First-principles data

r²SCAN gives K2NiF4-type Ca2GeO4 (space group I4/mmm, no. 139) (biaxially strained by +0.75% in the (001) plane) a directional harmonic mean hole mass ⟨1/mh*⟩⁻¹ of 1.286 m₀, a ΔE vs. the undeformed cell of 0.879 meV/atom and a half-trace of the in-plane stress tensor (compression negative) of 1.953 GPa.

r²SCAN gives CaIrO3-type MgGeO3 ((001) in-plane biaxial strain of +1%, no out-of-plane cell relaxation) (remark: doubtful) a directional harmonic mean hole mass ⟨1/mh*⟩⁻¹ of 1.661 m₀.

r²SCAN predicts that K2BaCd2Te4 (space group C2/m, no. 12) (remark: doubtful) has a directional harmonic mean hole mass ⟨1/mh*⟩⁻¹ of 0.672 m₀.

r2SCAN+D3(BJ)-ATM gives C10H8I2N2Pt (space group C2/c) (at 2 GPa) a directional harmonic mean hole mass ⟨1/mh*⟩⁻¹ of 2.248 m₀.

r²SCAN gives Al4CO4 (space group Cmc21, no. 36) (remark: doubtful) a directional harmonic mean hole mass ⟨1/mh*⟩⁻¹ of 5.221 m₀.

r²SCAN predicts that MgCu2SiSe4 (space group I-42m, no. 121) has a directional harmonic mean hole mass ⟨1/mh*⟩⁻¹ of 0.441 m₀, a polycrystalline shear modulus in the Voigt-Reuss-Hill approximation of 26.12 GPa, a polycrystalline Young's modulus (Hill) of 69.30 GPa, an elastic tensor component C11 of 91.05 GPa and an elastic tensor component C12 of 58.94 GPa.

r2SCAN+D3(BJ) predicts that ZrS3 (space group Cmcm, no. 63) (ε_[001] = +1%, uniaxial) (remark: doubtful) has a directional harmonic mean hole mass ⟨1/mh*⟩⁻¹ of 2.019 m₀. In experiments on unstrained ZrS3 (P21/m), the hole mass is 0.49 m_e (along a, nano-ARPES).

PBEsol+U gives CuHgAlTe3 (space group Cm, no. 8) a directional harmonic mean hole mass ⟨1/mh*⟩⁻¹ of 0.135 m₀.

rVV10 predicts that C12H10CuN12 (space group P-1, no. 2) (biaxially strained by -1.5% in the (001) plane) (remark: doubtful) has a directional harmonic mean hole mass ⟨1/mh*⟩⁻¹ of 5.827 m₀.

PBEsol gives In2GaAlO6 (space group Cm, no. 8) (remark: doubtful) a directional harmonic mean hole mass ⟨1/mh*⟩⁻¹ of 2.014 m₀.

PBEsol gives wolframite-type ScTaO4 (space group P2/c, no. 13) (+2.4% axial strain along [010] at fixed cross-section) (remark: doubtful) a directional harmonic mean hole mass ⟨1/mh*⟩⁻¹ of 3.533 m₀.

r²SCAN gives SrPbW2Se8 (space group I-4, no. 82) a directional harmonic mean hole mass ⟨1/mh*⟩⁻¹ of 1.006 m₀.

HSE06+D3(BJ) gives As (space group R-3m) a directional harmonic mean hole mass ⟨1/mh*⟩⁻¹ of 1.032 m₀. In the lab, As (orthorhombic black-phosphorus type, Cmce) shows a hole mass of 0.4 m_e (along c, 90 K, NanoARPES).

AM05 gives LuCuO2 (space group R-3m) (remark: doubtful) a directional harmonic mean hole mass ⟨1/mh*⟩⁻¹ of 1.049 m₀.

TPSS gives Hf2FePdP2 (space group P-4m2) a directional harmonic mean hole mass ⟨1/mh*⟩⁻¹ of 0.847 m₀.

GLLB-SC gives Zn6S2Te3Se (space group P1, no. 1) a directional harmonic mean hole mass ⟨1/mh*⟩⁻¹ of 0.312 m₀.